Relaxed structures from a DFT study of Au on B's site in BAs (F-43m)

They can include metastable forms and reference structures, such as a clean host or a free molecule. Learned potentials proposed many of the starting structures, and made any amorphous part.

A periodic cell (As27AuB26), relaxed in r2SCAN:
54
Lattice="-7.1767 0 7.1767 0 7.1767 7.1767 -7.1767 7.1767 0" pbc="T T T"
B -4.785 2.389 2.396
B -0.017 2.414 2.43
B -7.158 4.766 2.429
B -9.578 7.192 2.424
B -4.774 7.163 2.426
As -3.588 3.589 3.594
As -5.977 5.978 3.616
As -8.376 8.377 3.616
B -4.777 4.779 4.81
B -7.176 7.178 4.803
B -9.575 9.576 4.81
As -5.999 3.583 5.981
As -8.377 5.978 5.985
As -3.577 6 5.983
As -10.776 8.355 5.983
As -5.975 8.377 5.985
As -8.353 10.773 5.981
B -4.812 2.371 7.164
B -7.181 4.785 7.185
B -2.364 4.808 7.164
B -9.574 7.172 7.186
B -4.778 7.183 7.186
B -7.171 9.571 7.185
As -8.377 3.584 8.369
As -10.778 5.978 8.368
As -5.982 5.986 8.368
As -8.37 8.37 8.368
As -3.575 8.378 8.367
As -10.765 10.766 8.38
As -5.975 10.771 8.368
As -13.081 8.466 8.572
As -8.446 13.067 8.568
B -9.568 4.79 9.573
B -4.789 4.79 9.566
B -7.176 7.178 9.572
B -9.564 9.565 9.566
As -8.368 5.985 10.768
As -10.766 8.37 10.761
As -5.984 8.371 10.768
As -13.162 10.763 10.759
As -8.367 10.77 10.759
As -10.762 13.162 10.759
B -9.602 7.193 11.918
B -7.193 9.608 11.916
B -14.337 11.925 11.916
B -11.927 14.339 11.918
B -11.957 9.574 11.964
B -9.572 11.958 11.965
As -8.557 8.574 12.992
As -12.971 12.956 12.992
As -10.764 10.765 13.174
Au -7.171 7.181 14.223
B -9.595 9.603 14.344
B -11.933 11.929 14.344

A periodic cell (As27AuB26, atomic moments summing to 1.3 μB), relaxed in r2SCAN with forces of up to 0.12 eV/Å left:
54
Lattice="-7.1767 0 7.1767 0 7.1767 7.1767 -7.1767 7.1767 0" pbc="T T T"
B -2.437 2.442 0.019
B -4.738 4.737 0.019
B -2.404 0.008 2.406
B -4.792 2.385 2.412
B -0.005 2.41 2.406
B -7.17 4.769 2.406
B -2.384 4.794 2.412
B -4.771 7.171 2.406
As -3.588 3.59 3.593
As -5.984 5.985 3.584
As -8.368 8.371 3.584
B -7.195 2.43 4.771
B -9.566 4.787 4.79
B -4.787 4.79 4.79
B -11.929 7.161 4.77
B -7.176 7.178 4.786
B -2.424 7.195 4.77
B -9.565 9.566 4.79
B -4.785 9.569 4.79
B -7.157 11.926 4.771
As -5.989 3.596 5.98
As -8.371 5.984 5.98
As -3.591 5.99 5.981
As -10.761 8.365 5.981
As -5.981 8.372 5.979
As -8.363 10.759 5.98
B -4.762 2.419 7.165
B -7.177 4.792 7.185
B -2.413 4.76 7.165
B -9.565 7.176 7.185
B -4.787 7.18 7.185
B -7.175 9.563 7.185
As -8.373 3.597 8.373
As -10.76 5.98 8.373
As -5.982 5.986 8.378
As -8.369 8.369 8.378
As -3.592 8.376 8.373
As -10.764 10.766 8.367
As -5.979 10.758 8.373
As -13.033 8.505 8.508
As -8.495 13.028 8.507
B -4.785 4.787 9.572
B -7.176 7.178 9.584
B -9.567 9.569 9.572
As -8.362 5.989 10.788
As -10.77 8.369 10.759
As -5.99 8.366 10.788
As -13.163 10.759 10.758
As -8.366 10.773 10.757
As -10.759 13.163 10.759
As -8.585 8.597 13.025
As -12.944 12.935 13.025
As -10.764 10.766 13.165
Au -7.176 7.178 14.213

A periodic cell (As27AuB26, charge +2), relaxed in r2SCAN with forces of up to 0.12 eV/Å left:
54
Lattice="-7.1767 0 7.1767 0 7.1767 7.1767 -7.1767 7.1767 0" pbc="T T T"
B -2.455 2.458 0.045
B -4.72 4.721 0.045
B -2.401 0.03 2.384
B -4.794 2.385 2.428
B -0.022 2.407 2.387
B -7.154 4.772 2.386
B -2.383 4.795 2.428
B -4.774 7.149 2.386
As -3.588 3.589 3.599
As -5.988 5.988 3.589
As -8.365 8.369 3.589
B -7.186 2.428 4.776
B -9.563 4.791 4.789
B -4.79 4.79 4.78
B -11.936 7.181 4.78
B -7.176 7.178 4.78
B -2.416 7.173 4.781
B -9.563 9.565 4.781
B -4.788 9.564 4.789
B -7.167 11.927 4.775
As -5.995 3.613 5.978
As -8.368 5.989 5.979
As -3.61 5.994 5.98
As -10.744 8.361 5.98
As -5.984 8.368 5.98
As -8.357 10.743 5.978
B -4.768 2.413 7.123
B -2.408 4.766 7.122
B -7.181 4.798 7.184
B -9.559 7.173 7.184
B -4.793 7.183 7.184
B -7.172 9.557 7.184
As -8.377 3.617 8.378
As -10.738 5.975 8.378
As -5.988 5.992 8.374
As -8.364 8.363 8.375
As -3.614 8.382 8.378
As -5.975 10.738 8.377
As -10.764 10.767 8.389
As -13.011 8.525 8.519
As -8.517 13.009 8.516
B -4.792 4.791 9.561
B -7.176 7.177 9.584
B -9.561 9.564 9.56
As -8.354 5.992 10.79
As -10.764 8.387 10.766
As -5.999 8.362 10.79
As -13.147 10.756 10.759
As -8.382 10.776 10.759
As -10.763 13.145 10.764
As -8.615 8.631 13.055
As -12.913 12.899 13.053
As -10.764 10.765 13.157
Au -7.172 7.179 14.192

A periodic cell (As27AuB26, charge -2), relaxed in r2SCAN with forces of up to 0.22 eV/Å left:
54
Lattice="-7.1767 0 7.1767 0 7.1767 7.1767 -7.1767 7.1767 0" pbc="T T T"
As -3.581 3.582 3.575
As -5.979 5.98 3.564
As -8.358 8.362 3.565
B -4.78 4.785 4.783
B -7.169 7.171 4.783
B -9.558 9.556 4.784
As -5.973 3.573 5.975
As -8.367 5.975 5.976
As -3.564 5.976 5.974
As -10.774 8.367 5.974
As -5.972 8.368 5.975
As -8.365 10.769 5.975
B -7.166 4.778 7.176
B -9.567 7.174 7.176
B -4.772 7.168 7.175
B -11.925 9.599 7.204
B -7.171 9.565 7.177
B -9.592 11.919 7.204
As -10.758 10.758 8.349
As -8.357 3.567 8.361
As -10.777 5.982 8.362
As -5.971 5.975 8.372
As -8.367 8.367 8.37
As -3.561 8.36 8.361
As -5.981 10.776 8.362
As -13.038 8.487 8.491
As -8.479 13.027 8.492
B -9.553 4.788 9.558
B -11.939 7.191 9.59
B -7.17 7.172 9.575
B -14.328 9.578 9.585
B -9.564 9.564 9.576
B -4.785 9.554 9.558
B -7.188 11.937 9.588
B -11.95 11.954 9.576
B -9.572 14.329 9.587
As -8.363 5.978 10.776
As -10.762 8.347 10.757
As -5.976 8.365 10.776
As -13.17 10.756 10.753
As -8.346 10.76 10.757
As -10.75 13.173 10.754
B -9.59 7.206 11.932
B -7.197 9.597 11.938
B -14.319 11.92 11.935
B -11.922 14.315 11.93
B -11.951 9.568 11.962
B -9.564 11.952 11.962
As -8.524 8.536 13
As -12.977 12.969 12.987
As -10.755 10.757 13.171
Au -7.161 7.158 14.259
B -9.576 9.582 14.334
B -11.935 11.933 14.336

A periodic cell (As27AuB26, charge -1, atomic moments summing to 0.7 μB), relaxed in r2SCAN with forces of up to 0.15 eV/Å left:
54
Lattice="-7.1767 0 7.1767 0 7.1767 7.1767 -7.1767 7.1767 0" pbc="T T T"
B -4.783 2.393 2.391
B -7.17 4.775 2.423
B -9.576 7.182 2.422
B -4.766 7.184 2.425
B -7.173 9.596 2.425
As -3.584 3.595 3.587
As -5.976 5.989 3.594
As -8.366 8.379 3.593
B -9.566 4.789 4.79
B -4.778 4.791 4.8
B -7.172 7.184 4.796
B -9.566 9.576 4.799
As -5.986 3.588 5.98
As -8.371 5.987 5.983
As -3.571 5.997 5.98
As -10.773 8.371 5.981
As -5.972 8.381 5.982
As -8.358 10.78 5.98
B -9.587 2.427 7.165
B -7.173 4.791 7.184
B -9.57 7.183 7.184
B -4.774 7.185 7.183
B -11.953 9.585 7.187
B -7.17 9.577 7.184
B -9.565 11.961 7.187
As -8.366 3.585 8.367
As -10.776 5.989 8.367
As -5.976 5.989 8.372
As -8.368 8.378 8.372
As -3.567 8.379 8.366
As -10.759 10.772 8.365
As -5.977 10.783 8.367
As -13.056 8.489 8.539
As -8.458 13.062 8.531
B -9.56 4.797 9.568
B -4.78 4.794 9.574
B -7.172 7.184 9.575
B -9.562 9.575 9.574
As -8.366 5.99 10.773
As -10.764 8.367 10.759
As -5.978 8.377 10.773
As -13.165 10.769 10.759
As -8.354 10.777 10.758
As -10.755 13.177 10.759
B -9.597 7.208 11.927
B -7.193 9.612 11.928
B -14.327 11.932 11.927
B -11.923 14.336 11.927
B -11.953 9.579 11.967
As -8.547 8.571 12.991
As -12.973 12.973 12.99
As -10.76 10.773 13.174
Au -7.168 7.187 14.234
B -11.933 11.941 14.342

A periodic cell (As27AuB26, charge +1, atomic moments summing to 0.6 μB), relaxed in r2SCAN with forces of up to 0.16 eV/Å left:
54
Lattice="-7.1767 0 7.1767 0 7.1767 7.1767 -7.1767 7.1767 0" pbc="T T T"
B -2.438 2.443 0.016
B -4.737 4.736 0.016
B -2.404 0.021 2.406
B -4.789 2.387 2.411
B -0.018 2.41 2.408
B -7.158 4.769 2.407
B -2.386 4.792 2.411
B -4.772 7.158 2.406
As -3.588 3.59 3.597
As -5.982 5.984 3.6
As -8.37 8.371 3.6
B -9.568 4.786 4.789
B -4.784 4.786 4.795
B -11.93 7.172 4.76
B -7.176 7.178 4.791
B -9.568 9.569 4.795
B -4.784 9.569 4.789
As -5.996 3.597 5.979
As -8.373 5.983 5.982
As -3.592 5.997 5.981
As -10.761 8.359 5.981
As -5.979 8.373 5.982
As -8.356 10.759 5.979
B -4.789 2.392 7.144
B -2.387 4.787 7.144
B -7.181 4.791 7.185
B -9.566 7.173 7.185
B -4.786 7.183 7.185
B -7.171 9.565 7.185
As -8.377 3.598 8.373
As -10.76 5.976 8.373
As -5.986 5.989 8.372
As -8.366 8.366 8.372
As -3.593 8.38 8.373
As -10.764 10.766 8.387
As -5.975 10.757 8.373
As -13.043 8.496 8.544
As -8.486 13.036 8.544
B -4.791 4.792 9.564
B -7.176 7.178 9.58
B -9.561 9.564 9.564
As -8.362 5.988 10.781
As -10.765 8.379 10.764
As -5.99 8.368 10.781
As -13.154 10.759 10.76
As -8.375 10.773 10.76
As -10.764 13.153 10.764
B -9.598 7.183 11.936
B -7.188 9.607 11.933
B -14.34 11.925 11.933
As -8.588 8.605 13.019
As -12.941 12.927 13.019
As -10.764 10.766 13.166
Au -7.175 7.178 14.21

A periodic cell (As64AuB63), relaxed in r2SCAN with forces of up to 0.10 eV/Å left:
128
Lattice="-9.5689 0 9.5689 0 9.5689 9.5689 -9.5689 9.5689 0" pbc="T T T"
B -4.791 4.788 0.009
B -4.771 2.379 2.39
B -9.553 7.121 2.439
B -4.794 7.179 2.391
B -11.93 9.579 2.377
As -3.584 3.584 3.587
As -5.981 5.976 3.592
As -8.365 8.376 3.597
As -10.743 10.771 3.589
B -4.783 0.013 4.786
B -9.561 4.791 4.779
B -4.785 4.776 4.789
B -0.009 4.787 4.794
B -11.954 7.178 4.791
B -7.174 7.175 4.791
B -2.395 7.177 4.784
B -9.564 9.566 4.792
B -11.96 11.951 4.783
B -7.173 11.965 4.793
As -5.987 3.583 5.987
As -8.37 5.983 5.986
As -3.588 5.977 5.982
As -10.762 8.377 5.987
As -5.975 8.374 5.984
As -13.159 10.766 5.989
As -8.368 10.764 5.985
As -10.767 13.147 5.982
B -9.577 16.679 7.124
B -11.964 4.799 7.174
B -7.18 4.783 7.186
B -14.358 7.179 7.186
B -9.567 7.178 7.181
B -4.776 7.178 7.183
B -11.964 9.566 7.183
B -7.172 9.567 7.18
B -14.37 11.949 7.186
B -9.569 11.954 7.18
B -11.969 14.334 7.176
B -7.177 14.347 7.178
As -8.382 3.588 8.38
As -10.766 5.988 8.376
As -5.978 5.985 8.374
As -13.163 8.376 8.38
As -8.37 8.375 8.375
As -3.573 8.382 8.371
As -15.572 10.762 8.398
As -10.767 10.763 8.377
As -5.974 10.764 8.373
As -13.165 13.147 8.376
As -8.37 13.147 8.374
As -10.768 15.519 8.367
Au -9.551 0.098 9.556
B -9.57 4.792 9.572
B -4.776 4.791 9.565
B -11.964 7.178 9.573
B -7.173 7.178 9.57
B -14.364 9.565 9.576
B -9.569 9.566 9.571
B -4.775 9.566 9.566
B -16.71 12.017 9.597
B -11.967 11.953 9.573
B -7.172 11.953 9.571
B -9.569 14.336 9.571
B -11.975 16.706 9.565
B -7.152 16.693 9.573
As -3.569 10.766 10.744
As -10.759 3.59 10.762
As -13.16 5.985 10.77
As -8.373 5.988 10.766
As -15.566 8.38 10.769
As -10.768 8.375 10.767
As -5.976 8.378 10.762
As -13.165 10.763 10.77
As -8.372 10.763 10.765
As -10.768 13.147 10.768
As -5.975 13.146 10.768
As -15.526 13.192 10.77
As -13.172 15.527 10.767
As -8.367 15.518 10.773
As -10.841 17.739 10.884
As -17.777 10.935 10.978
B -11.958 4.783 11.958
B -7.174 4.8 11.969
B -9.572 7.178 11.963
B -4.779 7.181 11.956
B -16.7 9.589 12.023
B -11.966 9.567 11.963
B -7.175 9.566 11.961
B -19.114 12.036 12.027
B -14.356 11.963 11.967
B -9.569 11.954 11.964
B -11.959 14.35 11.965
B -7.17 14.334 11.969
As -10.769 5.983 13.157
As -13.164 8.374 13.158
As -8.376 8.376 13.156
As -15.522 10.76 13.192
As -10.771 10.765 13.158
As -5.981 10.765 13.155
As -8.373 13.148 13.162
As -17.942 13.199 13.195
As -13.16 13.157 13.157
As -10.761 15.523 13.186
As -15.545 15.558 13.159
As -13.153 17.934 13.162
B -7.183 7.176 14.352
B -14.353 9.575 14.356
B -9.575 9.565 14.353
B -7.181 11.95 14.362
B -11.965 11.966 14.351
B -14.353 14.358 14.356
As -10.772 8.375 15.549
As -13.185 10.761 15.519
As -10.767 13.199 15.516
As -17.946 15.516 15.521
As -15.552 17.934 15.548
As -8.397 10.769 15.556
As -15.548 13.156 15.554
As -13.161 15.557 15.552
B -12.008 9.591 16.69
B -14.351 11.963 16.744
B -9.594 12.031 16.688
B -7.204 9.572 16.759
As -10.942 10.939 17.743
As -17.857 17.715 17.821
As -13.182 13.193 17.942
As -15.529 15.522 17.947
B -12.002 12.02 19.112

A periodic cell (As64AuB63, charge +2), relaxed in r2SCAN with forces of up to 0.12 eV/Å left:
128
Lattice="-9.5689 0 9.5689 0 9.5689 9.5689 -9.5689 9.5689 0" pbc="T T T"
B -4.79 4.791 0.01
B -2.424 0.03 2.423
B -7.175 4.786 2.392
B -2.386 4.764 2.385
B -9.555 7.171 2.421
B -4.771 7.161 2.396
B -9.561 11.973 2.43
B -7.079 9.548 2.49
As -3.587 3.58 3.585
As -5.977 5.974 3.591
As -8.36 8.369 3.621
As -10.757 10.762 3.61
B -4.784 0.031 4.783
B -9.56 4.791 4.777
B -4.783 4.776 4.784
B -0.014 4.79 4.787
B -11.957 7.184 4.79
B -7.17 7.16 4.799
B -2.396 7.163 4.772
B -9.563 9.565 4.8
B -4.785 9.557 4.783
B -11.96 11.964 4.79
B -7.172 11.959 4.795
As -5.982 3.581 5.98
As -8.374 5.971 5.989
As -3.591 5.976 5.978
As -10.761 8.371 5.992
As -5.982 8.369 5.982
As -13.151 10.767 5.986
As -8.37 10.766 5.99
As -10.764 13.159 5.984
B -7.146 0.03 7.142
B -2.492 9.558 7.075
B -11.964 4.79 7.172
B -7.182 4.765 7.181
B -2.392 4.788 7.175
B -14.346 7.184 7.179
B -9.566 7.17 7.181
B -4.795 7.164 7.172
B -11.957 9.569 7.18
B -7.178 9.563 7.179
B -14.348 11.964 7.176
B -9.569 11.964 7.179
B -4.799 11.96 7.17
B -7.182 14.361 7.181
As -8.388 3.564 8.38
As -10.763 5.973 8.373
As -5.991 5.973 8.371
As -13.146 8.371 8.376
As -8.375 8.37 8.374
As -3.614 8.375 8.359
As -15.529 10.761 8.379
As -10.763 10.767 8.375
As -5.99 10.766 8.369
As -13.153 13.158 8.373
As -8.374 13.157 8.373
As -10.761 15.549 8.375
Au -9.583 0.136 9.556
B -9.569 4.772 9.567
B -4.781 4.79 9.552
B -16.719 7.172 9.583
B -11.956 7.169 9.57
B -7.182 7.169 9.566
B -2.411 7.179 9.551
B -14.338 9.565 9.573
B -9.569 9.568 9.568
B -4.798 9.566 9.563
B -16.711 11.97 9.573
B -11.958 11.964 9.568
B -7.179 11.964 9.569
B -2.44 11.984 9.551
B -9.568 14.358 9.568
As -10.756 3.563 10.749
As -13.148 5.97 10.762
As -8.377 5.973 10.76
As -15.52 8.37 10.776
As -10.763 8.37 10.762
As -5.992 8.372 10.759
As -13.148 10.765 10.766
As -8.376 10.767 10.761
As -3.607 10.764 10.752
As -15.522 13.174 10.779
As -10.764 13.158 10.762
As -5.983 13.159 10.761
As -13.178 15.536 10.775
As -8.375 15.547 10.762
As -10.912 17.801 10.929
As -17.702 10.855 11.009
B -7.177 4.788 11.96
B -9.572 7.169 11.955
B -4.794 7.185 11.956
B -11.959 9.563 11.958
B -7.18 9.57 11.956
B -14.342 11.959 11.964
B -9.568 11.964 11.956
B -4.789 11.963 11.958
B -11.956 14.362 11.955
As -10.766 5.972 13.146
As -8.378 8.373 13.143
As -10.768 10.767 13.144
As -5.987 10.768 13.149
As -13.156 8.369 13.154
As -15.496 10.766 13.209
As -17.928 13.177 13.186
As -13.155 13.165 13.153
As -8.375 13.16 13.151
As -15.551 15.55 13.154
As -10.771 15.534 13.178
As -13.183 17.928 13.181
B -7.181 7.185 14.343
B -9.574 9.567 14.336
B -11.967 11.961 14.338
B -7.178 11.965 14.345
B -14.354 14.362 14.35
As -10.777 8.376 15.52
As -13.212 10.768 15.493
As -8.383 10.766 15.526
As -15.552 13.165 15.549
As -10.779 13.183 15.512
As -17.932 15.535 15.526
As -13.157 15.551 15.547
As -15.524 17.927 15.522
B -9.585 7.177 16.721
B -9.586 11.988 16.692
As -11.007 10.876 17.691
As -17.781 17.801 17.789
As -13.19 13.181 17.925
As -15.527 15.534 17.932

A periodic cell (As64AuB63, charge -1, atomic moments summing to 0.7 μB), relaxed in r2SCAN:
128
Lattice="-9.5689 0 9.5689 0 9.5689 9.5689 -9.5689 9.5689 0" pbc="T T T"
As -3.586 3.587 3.586
As -5.982 5.982 3.587
As -8.371 8.379 3.583
As -10.752 10.767 3.581
B -4.782 0.003 4.784
B -9.568 4.788 4.779
B -4.785 4.781 4.786
B -11.958 7.174 4.785
B -7.179 7.179 4.785
B -9.567 9.567 4.785
B -11.957 11.953 4.782
B -9.569 14.354 4.79
As -5.985 3.586 5.985
As -8.372 5.982 5.981
As -3.587 5.982 5.982
As -10.764 8.374 5.98
As -5.978 8.376 5.979
As -13.158 10.767 5.983
As -8.371 10.766 5.979
As -10.765 13.155 5.979
B -9.56 16.688 7.132
B -11.963 4.79 7.174
B -7.183 4.781 7.185
B -14.352 7.173 7.179
B -9.569 7.175 7.178
B -4.782 7.179 7.181
B -11.962 9.566 7.178
B -7.176 9.567 7.176
B -14.362 11.951 7.184
B -9.569 11.956 7.176
B -11.963 14.344 7.177
B -7.175 14.348 7.176
As -8.38 3.581 8.38
As -10.765 5.983 8.373
As -5.979 5.982 8.373
As -13.159 8.374 8.375
As -8.371 8.374 8.372
As -3.579 8.38 8.372
As -15.564 10.762 8.387
As -10.766 10.764 8.373
As -5.979 10.765 8.371
As -13.161 13.154 8.373
As -8.371 13.153 8.372
As -10.764 15.539 8.37
Au -9.549 0.081 9.549
B -9.57 4.785 9.571
B -11.962 7.176 9.57
B -7.176 7.176 9.57
B -14.357 9.566 9.572
B -9.569 9.566 9.57
B -4.782 9.567 9.568
B -16.702 12.012 9.599
B -11.963 11.957 9.57
B -7.175 11.956 9.57
B -9.569 14.344 9.569
B -14.345 14.357 9.569
B -4.788 14.354 9.57
B -11.992 16.703 9.574
B -7.135 16.69 9.56
As -10.761 3.582 10.761
As -13.159 5.983 10.767
As -8.373 5.983 10.766
As -15.561 8.379 10.764
As -10.766 8.374 10.767
As -5.979 8.374 10.764
As -13.16 10.765 10.767
As -8.372 10.764 10.766
As -3.577 10.766 10.752
As -15.521 13.19 10.762
As -10.766 13.154 10.766
As -5.978 13.154 10.766
As -13.175 15.529 10.76
As -8.37 15.539 10.765
As -10.874 17.77 10.882
As -17.771 10.932 10.955
B -11.956 4.782 11.956
B -14.357 7.181 11.957
B -9.569 7.176 11.962
B -4.782 7.175 11.959
B -16.7 9.59 12.012
B -11.963 9.567 11.963
B -7.176 9.566 11.962
B -19.111 12.018 12.016
B -14.352 11.962 11.965
B -9.569 11.957 11.963
B -4.779 11.952 11.958
B -11.961 14.35 11.963
B -7.176 14.344 11.963
B -16.741 14.36 11.966
B -9.571 16.701 11.996
B -11.967 19.128 11.97
As -10.767 5.982 13.159
As -13.16 8.376 13.159
As -8.373 8.373 13.159
As -15.522 10.759 13.186
As -10.767 10.765 13.159
As -5.982 10.766 13.158
As -17.945 13.191 13.187
As -13.156 13.156 13.157
As -8.373 13.154 13.161
As -10.758 15.528 13.178
As -15.547 15.555 13.158
As -13.165 17.943 13.167
B -11.958 7.181 14.356
B -14.353 9.577 14.354
B -9.571 9.566 14.355
B -16.742 11.963 14.356
B -11.963 11.963 14.353
B -7.183 11.951 14.361
B -14.352 14.353 14.354
B -16.746 16.742 14.353
As -13.183 10.759 15.522
As -10.761 13.19 15.522
As -17.948 15.522 15.524
As -13.157 15.553 15.55
As -15.537 17.943 15.537
As -10.764 8.378 15.559
As -8.387 10.762 15.563
As -15.549 13.156 15.551
B -12.009 9.591 16.698
B -14.353 11.961 16.744
B -9.597 12.011 16.7
B -16.735 19.119 16.734
As -10.952 10.935 17.764
As -17.821 17.742 17.817
As -13.185 13.19 17.945
As -15.524 15.522 17.949
B -12.012 12.015 19.111

A periodic cell (As64AuB63, charge +1, atomic moments summing to 0.7 μB), relaxed in r2SCAN:
128
Lattice="-9.5689 0 9.5689 0 9.5689 9.5689 -9.5689 9.5689 0" pbc="T T T"
B -4.793 4.791 0.008
B -7.142 7.145 0.011
B -2.394 0.021 2.396
B -9.555 7.143 2.428
B -4.778 7.17 2.395
B -7.106 9.565 2.463
As -3.584 3.582 3.584
As -5.977 5.975 3.589
As -8.363 8.371 3.603
As -10.75 10.764 3.594
B -4.783 0.022 4.783
B -9.561 4.791 4.775
B -4.782 4.777 4.785
B -0.011 4.787 4.788
B -11.956 7.179 4.787
B -7.171 7.168 4.791
B -2.391 7.173 4.782
B -9.563 9.564 4.79
B -4.788 9.565 4.781
B -11.958 11.957 4.783
B -7.173 11.961 4.789
As -5.983 3.582 5.982
As -8.371 5.978 5.984
As -3.588 5.979 5.979
As -10.761 8.373 5.985
As -5.979 8.371 5.982
As -13.152 10.766 5.984
As -8.37 10.764 5.983
As -10.765 13.153 5.982
B -7.172 0.021 7.17
B -11.965 4.794 7.17
B -7.181 4.774 7.182
B -14.351 7.181 7.181
B -9.567 7.173 7.178
B -4.785 7.172 7.177
B -0.009 7.153 7.15
B -11.959 9.567 7.178
B -7.176 9.565 7.176
B -14.354 11.957 7.178
B -9.568 11.958 7.176
B -4.792 11.963 7.17
B -11.962 14.348 7.175
B -7.179 14.355 7.177
As -8.386 3.576 8.376
As -10.765 5.981 8.371
As -5.985 5.979 8.37
As -13.152 8.373 8.375
As -8.373 8.372 8.371
As -3.593 8.382 8.364
As -15.544 10.763 8.385
As -10.763 10.764 8.372
As -5.983 10.765 8.368
As -13.156 13.153 8.371
As -8.372 13.152 8.371
As -10.763 15.536 8.372
Au -9.59 0.115 9.546
B -9.57 4.782 9.567
B -4.78 4.787 9.557
B -11.959 7.174 9.569
B -7.178 7.174 9.566
B -2.413 7.156 9.558
B -14.347 9.564 9.573
B -9.568 9.566 9.568
B -4.788 9.567 9.563
B -16.709 11.992 9.578
B -11.96 11.958 9.567
B -7.176 11.958 9.567
B -9.567 14.346 9.569
As -3.59 10.767 10.745
As -10.759 3.577 10.751
As -13.151 5.979 10.766
As -8.376 5.981 10.76
As -15.536 8.372 10.772
As -10.765 8.372 10.762
As -5.985 8.375 10.758
As -13.153 10.764 10.765
As -8.374 10.764 10.761
As -15.526 13.18 10.772
As -10.764 13.151 10.763
As -5.981 13.151 10.764
As -13.177 15.529 10.768
As -8.369 15.532 10.766
As -10.88 17.763 10.91
As -17.735 10.887 10.976
B -11.954 4.774 11.955
B -7.176 4.793 11.961
B -9.571 7.175 11.958
B -4.789 7.181 11.954
B -11.96 9.565 11.96
B -7.178 9.568 11.957
B -19.125 11.995 12
B -14.348 11.959 11.962
B -9.568 11.957 11.96
B -4.78 11.955 11.957
B -7.173 14.344 11.964
B -11.957 14.354 11.958
As -10.767 5.98 13.152
As -13.155 8.372 13.156
As -8.377 8.375 13.15
As -15.512 10.762 13.194
As -10.768 10.766 13.152
As -5.985 10.766 13.151
As -17.934 13.183 13.183
As -13.158 13.159 13.153
As -8.373 13.152 13.156
As -10.765 15.526 13.18
As -15.55 15.552 13.155
As -13.169 17.929 13.168
B -7.182 7.18 14.347
B -9.573 9.567 14.347
B -11.967 11.963 14.344
B -7.179 11.956 14.355
B -14.354 14.358 14.351
As -10.772 8.381 15.541
As -13.2 10.764 15.503
As -8.391 10.767 15.545
As -15.551 13.159 15.55
As -10.771 13.192 15.512
As -17.939 15.53 15.527
As -13.159 15.554 15.548
As -15.538 17.93 15.535
B -12.036 9.58 16.668
B -9.592 12.014 16.687
As -10.984 10.925 17.717
As -17.8 17.762 17.82
As -13.19 13.19 17.933
As -15.528 15.528 17.939
B -12.014 12.012 19.113

A periodic cell (As64AuB63), relaxed in r2SCAN:
128
Lattice="-9.5689 0 9.5689 0 9.5689 9.5689 -9.5689 9.5689 0" pbc="T T T"
B -4.779 4.78 0.003
B -4.781 2.391 2.394
B -7.178 4.783 2.393
B -2.399 4.796 2.397
B -4.797 7.185 2.39
B -11.993 9.562 2.438
B -7.169 9.573 2.419
B -0.005 2.459 2.46
As -3.591 3.592 3.593
As -5.986 5.985 3.591
As -8.381 8.373 3.599
As -10.768 10.77 3.606
B -4.78 0 4.781
B -2.399 2.395 4.796
B -9.562 4.785 4.788
B -4.788 4.788 4.79
B -0.005 4.781 4.781
B -11.959 7.177 4.789
B -7.178 7.181 4.792
B -2.393 7.183 4.787
B -9.572 9.571 4.793
B -4.785 9.565 4.788
B -7.18 11.963 4.792
As -5.986 3.589 5.986
As -8.374 5.984 5.985
As -3.588 5.985 5.986
As -10.768 8.375 5.988
As -5.978 8.375 5.988
As -13.165 10.765 5.989
As -8.375 10.765 5.988
As -10.766 13.159 5.987
B -9.57 2.436 7.138
B -4.798 2.388 7.187
B -11.96 4.789 7.178
B -7.178 4.79 7.182
B -9.569 7.18 7.181
B -4.777 7.184 7.186
B -11.965 9.57 7.181
B -7.176 9.57 7.182
B -9.571 11.961 7.181
B -4.781 11.96 7.182
B -7.173 14.341 7.173
B -11.963 14.353 7.184
As -8.38 3.599 8.375
As -10.768 5.987 8.376
As -5.979 5.986 8.376
As -13.163 8.374 8.375
As -8.373 8.375 8.376
As -3.578 8.381 8.384
As -15.568 10.75 8.379
As -10.767 10.765 8.377
As -5.978 10.765 8.378
As -13.162 13.155 8.377
As -8.372 13.154 8.376
As -10.753 15.546 8.373
B -11.993 2.437 9.567
B -7.169 2.418 9.575
B -9.572 4.793 9.573
B -4.787 4.786 9.568
B -11.966 7.18 9.571
B -7.175 7.18 9.572
B -14.361 9.567 9.571
B -9.57 9.569 9.572
B -4.781 9.571 9.574
B -11.964 11.959 9.572
B -7.175 11.96 9.572
B -9.567 14.348 9.571
B -11.97 16.722 9.575
As -10.769 3.606 10.773
As -13.165 5.987 10.767
As -8.374 5.987 10.767
As -15.569 8.375 10.753
As -10.767 8.374 10.767
As -5.979 8.376 10.768
As -13.161 10.762 10.764
As -8.372 10.765 10.767
As -3.583 10.764 10.767
As -15.537 13.175 10.771
As -10.764 13.153 10.766
As -5.978 13.157 10.767
As -13.17 15.53 10.77
As -8.373 15.548 10.761
As -10.904 17.8 10.944
As -17.842 10.955 10.953
B -7.179 4.79 11.964
B -9.57 7.18 11.963
B -4.781 7.179 11.962
B -11.964 9.569 11.962
B -7.175 9.57 11.963
B -14.353 11.96 11.961
B -9.568 11.96 11.963
B -11.959 14.346 11.964
B -9.571 16.701 12.006
As -10.767 5.986 13.161
As -13.161 8.374 13.157
As -8.372 8.374 13.156
As -15.537 10.771 13.177
As -10.764 10.763 13.156
As -5.98 10.766 13.159
As -17.947 13.192 13.194
As -13.158 13.154 13.158
As -8.372 13.157 13.159
As -10.767 15.52 13.186
As -15.546 15.551 13.155
As -13.177 17.945 13.184
B -7.175 7.171 14.345
B -11.958 11.961 14.35
B -9.568 9.568 14.352
B -7.179 11.959 14.356
B -14.351 14.351 14.353
As -13.17 10.77 15.534
As -10.766 13.185 15.524
As -17.942 15.507 15.511
As -15.521 17.94 15.518
As -10.753 8.37 15.552
As -8.375 10.758 15.552
As -15.545 13.152 15.552
As -13.156 15.55 15.551
B -11.97 9.573 16.728
B -19.12 16.669 16.673
B -14.35 16.742 16.743
B -16.702 19.112 16.689
As -17.776 17.734 17.739
As -10.904 10.947 17.806
As -13.177 13.183 17.948
As -15.52 15.514 17.941
B -16.7 16.684 19.115
Au -19.081 19.102 19.106
